TeMoO6 (P4mm)
functional: GGA-PBEsol
remark: doubtful
unit-cell edge length c: 3.847 Å

Ti2Si2MoC5 (R3m), -0.5% equibiaxial strain in (10-10)
functional: GGA-PBE
unit-cell edge length c: 40.83 Å
ρ: 4.274 g/cm^3
average nearest-neighbour interatomic distance: 1.946 Å
shortest Si–neighbor distance in the first coordination shell: 1.874 Å
maximum distance from Si to its first-shell neighbors: 1.947 Å
(10-10) out-of-plane strain: 0.397 %

Cs2O (R-3m)
functional: GGA-PBE
remark: doubtful
unit-cell edge length c: 22.43 Å
lab value: a = 4.256, c = 18.99 Å (X-ray powder diffraction)

SnGeSeTe (R3m), +1% equibiaxial strain in (11-20)
functional: GGA-PBE
unit-cell edge length c: 21.92 Å
ρ: 5.779 g/cm^3
average nearest-neighbour interatomic distance: 2.864 Å
shortest Se–neighbor distance in the first coordination shell: 2.861 Å
maximum distance from Se to its first-shell neighbors: 3.173 Å
(11-20) out-of-plane strain: -0.493 %

CaTiO2Se (Amm2), at 10 GPa
functional: GGA-PBE
remark: doubtful
unit-cell edge length c: 5.538 Å

CdZrH6 (R-3m)
functional: GGA-PBEsol
remark: doubtful
unit-cell edge length c: 18.03 Å
average nearest-neighbour interatomic distance: 1.960 Å

ordered Ge0.1Si0.9 (R3m), +1% [1-100] uniaxial strain
functional: GGA-PBE
unit-cell edge length c: 47.49 Å
ρ: 2.592 g/cm^3
average nearest-neighbour interatomic distance: 2.372 Å
shortest Ge–neighbor distance in the first coordination shell: 2.397 Å
maximum distance from Ge to its first-shell neighbors: 2.424 Å
strain averaged over the two transverse directions: -0.195 %

Tl6TeO6 (R-3), +0.75% uniaxial strain along [1-100]
functional: GGA-PBE
unit-cell edge length c: 11.18 Å
ρ: 7.866 g/cm^3
average nearest-neighbour interatomic distance: 2.177 Å
shortest O–neighbor distance in the first coordination shell: 1.975 Å
maximum distance from O to its first-shell neighbors: 1.977 Å
strain averaged over the two transverse directions: -0.314 %

KZnP (P63/mmc), +1% equibiaxial strain in (0001)
functional: GGA-PBE
remark: doubtful
unit-cell edge length c: 10.16 Å
(0001) out-of-plane strain: -0.615 %
lab value: unstrained KZnP (P63/mmc): a = 4.09, c = 10.14 Å (diffraction)

GeBi4Te7 (P-3m1), -0.75% [1-100] uniaxial strain
functional: rVV10
remark: doubtful
unit-cell edge length c: 24.32 Å
lab value: unstrained GeBi4Te7 (GeSb4Te7 type, trigonal, P-3m1): c = 24.11 Å

PtRu3 (R-3m), -4.5% [1-100] uniaxial strain
functional: GGA-PBEsol
unit-cell edge length c: 26.68 Å
ρ: 15.35 g/cm^3
average nearest-neighbour interatomic distance: 2.606 Å
shortest Pt–neighbor distance in the first coordination shell: 2.606 Å
maximum distance from Pt to its first-shell neighbors: 2.771 Å
strain averaged over the two transverse directions: 1.253 %

CdHgS2 (P3m1), -2.4% biaxial strain in the (10-10) plane
functional: GGA-PBEsol
unit-cell edge length c: 6.588 Å
ρ: 6.353 g/cm^3
average nearest-neighbour interatomic distance: 2.517 Å
shortest S–neighbor distance in the first coordination shell: 2.512 Å
maximum distance from S to its first-shell neighbors: 2.539 Å
(10-10) out-of-plane strain: 2.782 %